At the PBE+D3 level, hexagonal close-packed metallic lithium (sheared by +5.4% between the [11-20] and [1-100] axes) shows a lowest optical phonon at the zone centre (negative if imaginary) of 110.8 cm⁻¹. According to DFT (PBEsol), CoCrBr4 (Cmmm) (under 2 GPa) has a net moment of 0.17 μB per atom. At the DFT (PBEsol) level, LaYSc2O6 (R32) shows a theoretical smallest direct gap of 3.909 eV. At the DFT (PBEsol) level, SnCdAg2 (P3m1) shows a density of states within about 0.2 eV of the Fermi level of 0.352 states/eV per atom and a mean Fermi velocity of 8.851 10⁵ m/s. At the r2SCAN+D3(BJ) level, orthorhombic silicon diselenide ((001) biaxial strain, ε = +1.5%) shows a mean electron mass of 0.74 electron masses. According to PBE+D3(BJ), In4Te2SeS (P3m1) (+0.5% uniaxial strain along [11-20]) (remark: doubtful: the gap is so narrow that the bands may be crossed or inverted) has a theoretical band gap of 0.08 eV. At the PBE+D3(BJ) level, InNbS4 (P-6m2) (+1% uniaxial strain along [11-20]) shows a density of states within about 0.2 eV of the Fermi level of 0.993 states/eV per atom, an energy relative to the unstrained cell of 0.429 meV/atom and a uniaxial stress, positive in tension of 0.663 GPa. According to PET-MAD-S 1.6 (machine-learned potential), Ga3Ir2La2Sb3 (Cm) ((001) biaxial strain, ε = +2%) has an energy relative to the unstrained cell of 7.067 meV/atom and a mean in-plane stress, positive in tension of 2.449 GPa. According to SevenNet-l3i5 (machine-learned potential), PbTiO2S (P4/mmm) has an energy of formation of -1.72 eV per atom. According to DFT-LDA, HfSnS4 (P-3m1) (using the SnPtS4 cell parameters) (remark: doubtful: the gap is so narrow that the bands may be crossed or inverted) has a theoretical smallest direct gap of 1.221 eV. At the PBE+SOC level, rock-salt niobium(IV) carbide (Fm-3m) shows a density of states within about 0.2 eV of the Fermi level of 0.368 states/eV per atom and a mean Fermi velocity of 7.934 10⁵ m/s. At the DFT (PBEsol) level, WMoN2 (Imm2) (+0.8% biaxial strain in the (010) plane) shows a density of states within about 0.2 eV of the Fermi level of 0.419 states/eV per atom, an energy relative to the unstrained cell of 2.738 meV/atom and a mean in-plane stress, positive in tension of 5.713 GPa. At the PET-MAD-S 1.6 (machine-learned potential) level, hcp titanium (biaxially strained by +2.4% in the (0001) plane, cell otherwise fixed) shows an energy relative to the unstrained cell of 15.19 meV/atom and a mean in-plane stress, positive in tension of 5.694 GPa. At the DFT (PBE) level, MnB3C (P21/c) shows a net moment of 0.00 μB per atom. At the DFT-LDA level, Cs2KYF6 (Fm-3m) shows a mean electron mass of 0.45 electron masses. According to DFT (PBEsol), Sc3In2Al3N8 (C2/m) (+1.12% shear strain between [100] and [010]) (remark: doubtful: the differences between the cells may be largely numerical noise or rounding) has a hole mass (harmonic mean over directions) of 0.500 m_e. At the DFT (PBEsol) level, ZnIn2SiO6 (P4/mmm) shows an energy of formation of -1.38 eV per atom. Experimentally, MnSe (α, Fm-3m) has a formation enthalpy of -171.5 kJ/mol (298.15 K). According to PBE+rVV10L, MnSe (P63/mmc) (remark: not the ground state) has an energy of formation of -0.35 eV per atom. At the HSE06@PBE level, PbZrO3 (P4mm) shows a theoretical smallest direct gap of 3.742 eV. According to PET-MAD-S 1.6 (machine-learned potential), ordered GeZr0.5Ti0.5O3 (Fm-3m) has a volume of 12.7 Å³ per atom. According to r2SCAN meta-GGA, AgFe5F12 (Cmmm) has a largest spin moment on one atom of 3.920 μB. In experiments on La2O3 (C-form, Ia-3), the optical gap is 5.6 eV (film, onset of strong absorption, UV absorption edge). According to r2SCAN meta-GGA, cubic La2O3 (Ia-3) (+0.8% biaxial strain in the (111) plane) has a theoretical band gap of 3.88 eV. According to r2SCAN meta-GGA, ordered In0.5Ga0.5Sb0.25P0.75 (Cmm2) has a theoretical smallest direct gap of 0.406 eV. According to SevenNet-0 (machine-learned potential), GeSn2N4 (R3m) has an elastic constant C44 of 64.46 GPa, a Poisson's ratio (Hill average) of 0.298, a Vickers hardness (empirical estimate) of 11.30 GPa, a longitudinal speed of sound in a polycrystal of 6.148 km/s, a transverse speed of sound in a polycrystal of 3.296 km/s and an elastic Debye temperature of 470.9 K. According to PET-MAD-S 1.6 (machine-learned potential), WMo3N4 (Fmm2) (-1.6% uniaxial strain along [010]) has a volume of 10.0 Å³ per atom. At the DFT (PBEsol) level, SiCO4 (C2221) shows a hole mass (harmonic mean over directions) of 1.918 m_e. Measurements on unstrained CdS (F-43m) find a volume of 24.81 Å³/atom (diffraction). At the DFT (PBE) level, cubic cadmium(II) sulfide (F-43m) (+1% [111] uniaxial strain) shows a volume of 26.0 Å³ per atom. According to DFT (PBEsol), AlCo4Ge3 (R3) has a net moment of 0.12 μB per atom. At the r2SCAN meta-GGA level, ordered Ta1.5Nb1.5CB2 (P-3m1) shows a density of states within about 0.4 eV of the Fermi level of 0.312 states/eV per atom. At the SevenNet-0 (machine-learned potential) level, InNiPd (P4/nmm) (remark: without LO-TO splitting) shows a top optical phonon of 221 cm⁻¹. At the DFT (PBE) level, IrNi3Si4 (Pm) shows a density of 7.737 g/cm³, a mean distance to the nearest neighbour of 2.324 Å, a lattice constant a of 5.245 Å, a lattice constant b of 3.379 Å, a lattice constant c of 5.822 Å and a β of the conventional cell of 90.02 °. According to HSE06@PBE, GeSiO4 (C2) (at 3 GPa) has a theoretical band gap of 6.20 eV.